C54 TiSi2 (Fddd): calculated and measured properties

Plasma energy
- calculated, r²SCAN: 5.32 eV
- calculated, PBEsol: 5.144 eV
- calculated, r2SCAN+rVV10: 5.345 eV
- calculated, r2SCAN, from the optical spectrum: 5.32 eV
- calculated, r2SCAN, from the Fermi surface: 5.33 eV
- experiment: 4.2 eV (Drude fit to optical constants)

Poisson's ratio
- calculated, PBEsol: 0.189
- calculated, MS2: 0.185
- calculated, revPBE: 0.186
- calculated, PBE: 0.188
- calculated, revPBE+D3: 0.185
- calculated, r2SCAN+D3: 0.179
- calculated, LDA: 0.191
- calculated, SCAN: 0.186
- calculated, r²SCAN: 0.179
- calculated, r2SCAN+rVV10: 0.179
- calculated, BEEF-vdW: 0.189
- calculated, rVV10: 0.18
- calculated, OFR2: 0.186
- calculated, B3LYP: 0.19
- experiment: 0.188 (single crystal, Hill average of Nakamura's measured elastic constants)
- experiment: 0.24

Band gap
- calculated, optB86b-vdW: 0.00 eV
- calculated, PBEsol+DMFT: 0.00 eV
- calculated, rev-vdW-DF2: 0.00 eV
- calculated, r²SCAN: 0.00 eV
- calculated, RPBE: 0.00 eV
- calculated, optB88-vdW: 0.00 eV
- calculated, OFR2: 0.00 eV
- calculated, SCAN: 0.00 eV
- calculated, MS2: 0.00 eV
- calculated, HSE06: 0.00 eV
- calculated, TPSS: 0.00 eV
- calculated, PBE: 0.00 eV
- calculated, PBEsol: 0.00 eV
- calculated, LDA: 0.00 eV
- experiment: 0 eV (a metal, no gap)